Computed values

Crystal	Symmetry	Case	Theory	Remark	Result	experiment
TiSe2O6	P21/c, #14	(100) plane strained biaxially by -1.5%	SevenNet-0 (machine-learned potential)	-	strain energy per atom 0.966 meV atom⁻¹; half-trace of the in-plane stress tensor (compression negative) -0.731 GPa	-
BaMnPBi	I4/mmm, #139	-	r2SCAN	-	max. atomic spin moment m_s 3.873 μ_B	-
orthorhombic NiTiSi	Pnma, #62	-3% axial strain in the [010] direction	MACE-MPA-0 (machine-learned potential)	-	strain energy per atom 5.510 meV atom⁻¹; σ_uniaxial (tensile > 0) -4.226 GPa	-
CoNiGe2	Pmn21	+2% biaxial strain in the (001) plane	LDA	-	V/N 13 A^3/atom	-
M'-TaYO4	P2/c, #13	+1% axial strain in the [001] direction	PBEsol	-	calculated electronic band gap 4.0 eV	TaYO4 (P2/c): optical gap 5.1 eV (at an unstated temperature, from absorption and luminescence, on a powder)
Li2PdSb	F-43m	-	r2SCAN	-	V/N 16 A^3/atom	-
HfSiCSn	P3m1, #156	-	PBE	-	formation energy 0.6 eV per atom	-
ordered PtGe0.25Si0.75	Pm, #6	-0.5% axial strain in the [010] direction	MACE-MPA-0 (machine-learned potential)	-	V/N 16 A^3/atom	-
Ge3HfO8	Immm, #71	+1.5% axial strain in the [010] direction	PBE	-	hole conductivity effective mass (directional harmonic mean) 1.658 mₑ; strain energy per atom 2.163 meV atom⁻¹; σ_uniaxial (tensile > 0) 4.277 GPa	-
MoTa4S10	-	isolated sheet, under an in-plane biaxial strain of +1.6%	LDA	-	electronic DOS in a window of about ±0.2 eV centered on the Fermi energy 0.524 states/eV per atom	-
ordered W0.5Mo0.5O3	Fm-3m, #225	-	PET-OMat-S (machine-learned potential)	-	lowest q = 0 optical phonon frequency ν_opt (minus sign if imaginary) -183.7 1/cm	-
Ti5HfC2N2	C2, #5	-	r2SCAN	-	electronic DOS in a window of about ±0.2 eV centered on the Fermi energy 0.729 states/eV per atom	-
Hg3SeTe2	P-3m1, #164	-	MACE-MPA-0 (machine-learned potential)	-	V/N 28 A^3/atom	-
L12 Rh3Nb	-	-	MACE-MPA-0 (machine-learned potential)	-	VRH shear modulus G 136.8 GPa; polycrystalline Young's modulus (Hill) 350.1 GPa; elastic stiffness coefficient c11 411.8 GPa; elastic stiffness coefficient c12 191.4 GPa; elastic stiffness coefficient c44 158.1 GPa; Poisson's ratio (Voigt–Reuss–Hill average) 0.280	-
Pd3Ag2Au4Sb3	P3m1, #156	fixed Au4Cu2Pd3Sb3 cell	r2SCAN	-	calculated electronic band gap 0.0 eV	-
Al2YTiO6	P4/mmm, #123	-	r²SCAN+rVV10	-	electronic DOS in a window of about ±0.2 eV centered on the Fermi energy 0.248 states/eV per atom; spin polarisation near the Fermi level 100 %; max. atomic spin moment m_s 1.034 μ_B	-
ZnMg5S6	C2/m, #12	-	PBEsol	-	V/N 17 A^3/atom	-
L12 PbPt3	-	-	LDA	-	V/N 16 A^3/atom	volume 16.71 Å³/atom (diffraction)
Mg3Cu5	C222	-1% uniaxial strain along [001]	PBEsol	-	longest Mg–neighbour distance in the first coordination sphere 2.819 Å; avg. transverse strain ε_T 0.341 %	-
rhombohedral GeSe	-	-	PBEsol	-	V/N 22 A^3/atom	GeSe (Pnma): volume 22.57 Å³/atom (diffraction)
KY2AgO4	C2/m	-2.4% biaxial strain in the (010) plane, other dimensions held	PBE	-	calculated min. direct gap 2.741 eV	-
Bi3SbTe6	-	sheet	SCAN	-	ionization potential 5.4 eV	-
W4S5Se3	Cm	Cm order with 45% unlike pairs	PBE+D3(BJ)	-	cell length a 12.88 Å; b lattice parameter 6.406 Å; unit-cell parameter c 5.547 Å; calculated density 8.582 g/cc; average nearest-neighbor distance 2.438 Å; angle β between the conventional lattice vectors a and c 106.7 deg	-
Al2S3	R-3c	+2% biaxial strain in the (0001) plane	PBE	-	V/N 18 A^3/atom	-
Al8Te2Se3S3	Cm	-1.5% biaxial strain in the (100) plane	r²SCAN+D3(BJ)	-	calculated min. direct gap 1.328 eV	-
SnGe	P63/mmc	-	PBEsol	doubtful: it relaxed to a cell whose proportions differ from the given one's by over 8%	bulk modulus K 63 GPa	-
KSbS2	R-3m, #166	-	LDA	-	electron effective mass 0.23 mₑ	-
PbMgCa2Ge2	P-4m2, #115	(110) plane strained biaxially by +2.4%	revPBE	-	calculated electronic band gap 0.0 eV	-
LiMn	Pm-3m, #221	-	PW91	doubtful: it includes the strain energy of another functional's geometry	formation energy 0.4 eV per atom	-
Y2InGaN4	R3m	-	PBEsol	-	calculated density 6.868 g/cc; average nearest-neighbor distance 2.306 Å; cell length a 3.324 Å; unit-cell parameter c 31.71 Å; mean distance d_avg of the 6 nearest atoms from the In site 2.347 Å	-
Sn2CdMgO6	R3, #146	-	MACE-MPA-0 (machine-learned potential)	-	V/N 13 A^3/atom	-
Al3Ga3N4As2	Cm, #8	-	PBE	-	lowest q = 0 optical phonon frequency ν_opt (minus sign if imaginary) 47.53 1/cm	-